Simulation summary

In experiments on Mg0.25Zn0.75O (alloy, wurtzite, P63mc), the band gap is 3.8 eV (film, 300 K, optical absorption). Calculations on the point defect Al_Mg in MgZn3O4 [Cmcm] (1 in 4) with r2SCAN+D4 yield a computed maximum gap around the Fermi energy of 1.902 eV and a computed highest occupied to lowest unoccupied eigenvalue gap of 0.000 eV.
Calculations on the point defect Zn_Sn in Ti4C2GeSn [P-6m2] (1 in 4) with DFT-r2SCAN yield an electronic density of states near the Fermi level (within about 0.4 eV) of 0.388 states/eV per atom.
With DFT-HSE06, we obtain for InAlAsSb [Pmn2_1] a computed E_g (direct) of 1.066 eV.
With DFT-r2SCAN, we obtain for NbWMo2Se8 [Imm2] (remark: doubtful: the cell's symmetry or starting geometry may have kept it from a lower structure) an electronic density of states near the Fermi level (within about 0.4 eV) of 0.260 states/eV per atom.
Calculations on a (100) slab of KGdTe4 [P4/nbm] (13.5 Å film) with DFT-PBEsol yield an EA of 4.0 eV.
With DFT (LDA), we obtain for a (010) slab of Ca5ZnO6 [C2/m] (10.0 Å film) (remark: doubtful: it includes the strain energy of another functional's geometry) a specific surface energy of 1.6 J m⁻².
Calculations on the neutral point defect Va_V (next to 4 Al, 2 Co and 8 V) in V2CoAl [I4/mmm] (32-atom cell, from the pure elements) with DFT-r2SCAN (remark: doubtful) yield a defect formation enthalpy ΔH_f of 2.6 eV.
With DFT-HSE06, we obtain for In7Sn5 [Pmm2] an incompressibility of 43 GPa.
Calculations on TlInTiF6 [Cm] with DFT-PBEsol yield a lowest zone-centre optic mode frequency (negative when imaginary) of 32.09 1/cm.
Calculations on the (001) surface of Ca5Se4Te [I4/m] (6.0 Å film) with DFT-HSE06 yield a computed E_g (direct) of 3.304 eV.
Calculations on the neutral point defect C_i in AuAg5Te8 [I-4] (28-atom cell, from the pure elements) with DFT-PBEsol yield a defect formation enthalpy ΔH_f of 3.6 eV.
With DFT-r2SCAN, we obtain for the neutral point defect Zn_Te (site 2 of 6) in Cd3Zn5Te8 [Pmm2] (32-atom cell) (remark: doubtful) a total magnetization of the cell of 0.250 μB and a largest on-site spin moment of 0.028 μB.
With DFT-PBEsol, we obtain for the (11-20) surface of MgCdSe2 [R-3m] (3.9 Å film) a specific surface energy of 0.5 J m⁻².
Calculations on Sn2Ge3SeTe4 [R3m] with PET-OMAD-S (machine-learned potential) yield an elastic modulus C44 of 34.58 GPa, a Poisson's ratio (Voigt–Reuss–Hill average) of 0.250, a longitudinal wave speed c_L in a polycrystal of 3.271 km s⁻¹, a transverse acoustic velocity v_T in polycrystalline form of 1.889 km s⁻¹ and a Debye temperature derived from elastic moduli of 208.1 K.
With v2-sregTM, we obtain for HfZr3Mo2Ge4 [Amm2] an electronic density of states near the Fermi level (within about 0.4 eV) of 0.365 states/eV per atom.
Calculations on the neutral point defect Vac_O (site 1 of 6) in HfTi2O6 [P1] (36-atom cell) with PBEsol+DMFT yield a largest long-lived d-shell local moment in the paramagnetic state of 0.896 μB and a largest instantaneous d-shell moment m_inst of 1.377 μB.
With DFT-PBEsol, we obtain for YLuF6 [Fm-3m] (remark: doubtful) a reciprocal of the direction-averaged inverse hole effective mass of 4.298 m_e.
Experimentally, undoped RbSn2Br5 (I4/mcm) has a band gap of 3.08 eV (powder, diffuse reflectance). Calculations on the point defect Na_Rb in RbSn2Br5 [Fmmm] (1 in 4) with DD-RSH-CAM yield a computed maximum gap around the Fermi energy of 3.821 eV and a computed highest occupied to lowest unoccupied eigenvalue gap of 3.821 eV.
With HISS, we obtain for the neutral point defect Vac_La in MgLa2Ni4Sb3 [P-4m2] (30-atom cell) an electronic density of states near the Fermi level (within about 0.4 eV) of 0.357 states/eV per atom.
Calculations on the (110) surface of Sc5Co4Cu [P4/mmm] (6.5 Å film) with DFT-PBEsol yield an electronic density of states near the Fermi level (within about 0.2 eV) of 0.921 states/eV per atom.
Calculations on the point defect Si_Sb in Ti2FePtSb2 [Fdd2] (1 in 8) with TPSSh yield a computed highest occupied to lowest unoccupied eigenvalue gap of 0.000 eV and a total magnetization of the cell of 1 μB.
Calculations on TiTa2Mo [Immm] with LDA (VWN) yield an electronic density of states near the Fermi level (within about 0.2 eV) of 1.149 states/eV per atom and an average electron speed at the Fermi level of 3.940 10⁵ m/s.
Calculations on YZrMo4 [F-43m] with rev-vdW-DF2 yield an electronic density of states near the Fermi level (within about 0.4 eV) of 0.902 states/eV per atom.
With DFT-r2SCAN, we obtain for the point defect Cd_Al (12-fold site) in YCoAl5 [P4/mmm] (1 in 20) a lattice parameter a of 4.197 angstrom, a c lattice constant of 6.848 angstrom, an average of the 12 shortest interatomic distances from the doping site of 3.018 angstrom and a change in average atomic volume of 0.983 %.
Experiment gives LaAlO3 (perovskite) a band gap of 5.6 eV (d-state bandgap). Calculations on LAO [P2_1/m] with DFT-HSE06 yield a computed band gap E_g of 5.9 eV.
Calculations on the point defect As_C in K2PtC6N6 [P-31m] (1 in 18) with optB86b-vdW yield a computed highest occupied to lowest unoccupied eigenvalue gap of 0.788 eV.
With DFT (LDA), we obtain for the point defect Mn_Cr in CrCo3 [Pm-3m] (1 in 8) an electronic density of states near the Fermi level (within about 0.4 eV) of 1.449 states/eV per atom, a spin polarization near the Fermi level of 17.71 %, a total magnetization of the cell of 2.738 μB and a largest on-site spin moment of 2.128 μB.
With BEEF-vdW, we obtain for a (010) slab of Ba3Cu2O5 [Immm] (4.0 Å film) (remark: doubtful: the gap is so narrow that the bands may be crossed or inverted) a computed band gap E_g of 0.1 eV.
Calculations on the point defect Au_Hg in Mg2CdHgSe4 [I-42m] (1 in 4) with AM05 (remark: doubtful: it includes the strain energy of another functional's geometry) yield a substitution energy E_sub of 1.4 eV.
Calculations on the neutral point defect Ir_Ni in Ir2RhNiAl4 [P4mm] (32-atom cell) with DFT-PBEsol yield an electronic density of states near the Fermi level (within about 0.4 eV) of 0.309 states/eV per atom.
Calculations on a neutral N interstitial in Au6Zn8Sn [R-3] (30-atom cell, from the pure elements) with DFT (LDA) (remark: doubtful: it includes the strain energy of another functional's geometry) yield a defect formation enthalpy ΔH_f of 0.2 eV.
With HISS, we obtain for the (110) surface of Sn5S6 [C2/m] (11.8 Å film) (remark: doubtful: the cells may differ in a second way, such as a distortion that only some of them made, so their differences needn't come from the stated change) an ionization energy of 5.7 eV.